FePt₂Ni (space group P4/mmm, tetragonal), under uniaxial strain of -2% in the [001] direction by SevenNet-0 (machine-learned potential) => mean atomic volume 13 Å³/atom
CoAl2O4 (space group Fd-3m), +2.4% biaxial strain in the (001) plane by PET-OMat-S (machine-learned potential) => mean atomic volume 10 Å³/atom
Ti₃Nb₃Al₂C₄ (space group P3m1, trigonal) by SevenNet-l3i5 (machine-learned potential) => mean atomic volume 13 Å³/atom
TiNiGe₂ (space group Pmn2₁, orthorhombic) by AM05 => mean atomic volume 14 Å³/atom
orthorhombic SiS2 (space group Ibam) by PET-OMat-S+D3(BJ) (machine-learned potential) => mean atomic volume 24 Å³/atom; vs lab value: volume = 24.65 Å³/atom (diffraction)
chromium nitride (space group P6̄m2, hexagonal), -1.2% equibiaxial strain in (112̄0) by AM05 => average DOS within approximately ±0.2 eV of the Fermi level 0.658 states/eV per atom, ⟨v_F⟩ 3.487 10⁵ m/s, ΔE vs. the undeformed cell 7.153 meV/atom, average in-plane stress (tensile positive) -12.19 GPa
LaBiAl2O6 (space group I-42m), +1.5% uniaxial strain along [100] by DFT-LDA => CBM effective mass 0.28 mₑ
MnFePt₆ (space group P4/mmm, tetragonal) by PET-OMat-S (machine-learned potential) => formation enthalpy -0.3 eV atom⁻¹